Calculated properties

B1WC predicts that Ca4HfZr3S12 (Pm) has a theoretical E_gap of 1.6 eV.
HSE06+D3(BJ) predicts that HfNbSnS6 (P-31c) has a D(E) averaged from about 0.4 eV below to about 0.4 eV above EF of 0.179 states/eV per atom.
r2SCAN meta-GGA gives K2BaMnV2O8 (P-3m1) a mean atomic volume of 15 Å³/atom. When it is measured, the volume is 15.02 Å³/atom (293 K, diffraction).
DFT-LDA predicts that wurtzite CdSe (P63mc) has a mean atomic volume of 28 Å³/atom. In the lab, it shows a volume of 28.05 Å³/atom (diffraction).
r2SCAN meta-GGA gives Nb4Al3 (I4/mmm) (biaxial ε∥ = -1.5%, (001) plane) a lattice parameter along the a axis of 3.379 Å, a c of 20.91 Å, a ρ of 6.295 g/cm³, an average nearest-neighbor distance of 2.776 Å, a shortest Nb–neighbor distance in the first coordination shell of 2.743 Å and a longest Nb–X distance (X = first-shell neighbor) of 3.379 Å.
DFT (PBEsol) gives B19 TiPd (Pmma) (uniaxial [100] strain of -3.6%, laterally clamped) a theoretical E_gap of 0.0 eV.
DFT (PBEsol) gives Cd4Ag4Bi3Sb (I4mm) a D(E) averaged from about 0.4 eV below to about 0.4 eV above EF of 0.337 states/eV per atom, a polycrystalline shear modulus in the Voigt-Reuss-Hill approximation of 9.38 GPa, a polycrystalline Young's modulus (Hill) of 26.85 GPa, a single-crystal elastic constant C11 of 69.80 GPa, a single-crystal elastic constant C12 of 56.17 GPa and a single-crystal elastic constant C13 of 61.03 GPa.
HSE06 hybrid DFT gives MgSn2As2 (Cmc21) (+1% uniaxial deformation along [100]) a theoretical E_gap of 0.0 eV.
DFT (PBEsol) gives La2Co2NiPt (Pmma) (0% unlike-species pairs, Pmma ordering) a net magnetization of 0.1 μB/atom.
HSE06 hybrid DFT gives Cs2Li2RhO4 (Immm) (biaxial ε∥ = +1%, (001) plane) a theoretical E_gap of 1.8 eV.
r2SCAN meta-GGA predicts that CaLaPd2As2 (P-3m1) has a mean atomic volume of 22 Å³/atom.
MACE-MPA-0 (machine-learned potential) gives Mn3Al3SiGe2 (Aem2) a polycrystalline shear modulus in the Voigt-Reuss-Hill approximation of 85.23 GPa, a polycrystalline Young's modulus (Hill) of 207.8 GPa, a frequency of the highest optical mode at Γ in the computed cell of 405.7 cm-1, a relative energy E_rel (reference: Fmm2 ordering) of -3.112 meV/atom, a Poisson's ratio (Hill) of 0.219 and a longitudinal wave speed cL in a polycrystal of 6.215 km s⁻¹.
MACE-MPA-0 (machine-learned potential) gives Ga2B2P3Sb (R3m) (biaxial ε∥ = +4.5%, (0001) plane) a strain-induced change in total energy of 43.78 meV/atom and a mean in-plane stress σ∥ (positive = tensile) of 8.031 GPa.
DFT (PBEsol) predicts that Zr2MnIr2CuAl2 (Fmm2) (biaxial ε∥ = +0.75%, (100) plane) has a mean atomic volume of 15 Å³/atom.
HSE06+D3 predicts that C2Cl4N3P (Cmcm) (biaxial ε∥ = +0.75%, (010) plane) has a lattice parameter along the a axis of 7.344 Å, a cell length b of 12.81 Å, a c of 8.832 Å, a ρ of 1.909 g/cm³, an average nearest-neighbor distance of 1.553 Å and a shortest C–neighbor distance in the first coordination shell of 1.306 Å.
DFT (PBEsol) predicts that YbScRh2Te2 (P-4m2) (+1% biaxial strain in the (001) plane, other dimensions held) has a mean in-plane stress σ∥ (positive = tensile) of 2.351 GPa.
MACE-MPA-0 (machine-learned potential) gives Sr2RuS4 (I4/mmm) a polycrystalline shear modulus in the Voigt-Reuss-Hill approximation of 15.22 GPa, a polycrystalline Young's modulus (Hill) of 42.35 GPa, a single-crystal elastic constant C11 of 99.84 GPa, a single-crystal elastic constant C12 of 66.65 GPa, a single-crystal elastic constant C13 of 38.46 GPa and a single-crystal elastic constant C33 of 99.51 GPa.
DFT-LDA predicts that In2BiTe (R-3m) has a theoretical E_gap of 0.0 eV.
r2SCAN+rVV10+SOC predicts that Fr3RbCu4 (Pmmm) (under biaxial strain of +1% in the (001) plane, other dimensions fixed) has a theoretical E_gap of 0.0 eV.
r2SCAN-L gives Ti5Mo4Al (P4/mmm) a R(589 nm) of 53.91 %, a refractive index at a wavelength of 589 nm of 3.418, an imaginary part of the refractive index at 589 nm of 3.185, a refractive index at a wavelength of 193 nm of 0.924 and an imaginary part of the refractive index at 193 nm of 2.451.
r2SCAN meta-GGA predicts that In3GaTeS3 (Pm) (under biaxial strain of +1% in the (001) plane, other dimensions fixed) has an average nearest-neighbor distance of 2.517 Å, a shortest Ga–neighbor distance in the first coordination shell of 2.329 Å and a longest Ga–X distance (X = first-shell neighbor) of 2.705 Å.
HSE06+D3 gives C18H4F4N4Se4 (P-1) (same cell size and shape as C18H4F4N4S4) a theoretical lowest direct band-gap energy E_dir of 2.154 eV and a directional harmonic mean hole mass ⟨1/mh*⟩⁻¹ of 2.061 mₑ.
optB88-vdW predicts that CoGa2 (P4/mmm) has a D(E) averaged from about 0.2 eV below to about 0.2 eV above EF of 0.584 states/eV per atom and a mean Fermi speed of 4.923 10⁵ m/s.
MACE-MPA-0 (machine-learned potential) predicts that Ca2HfGeO6 (I4/m) has a mean atomic volume of 12 Å³/atom.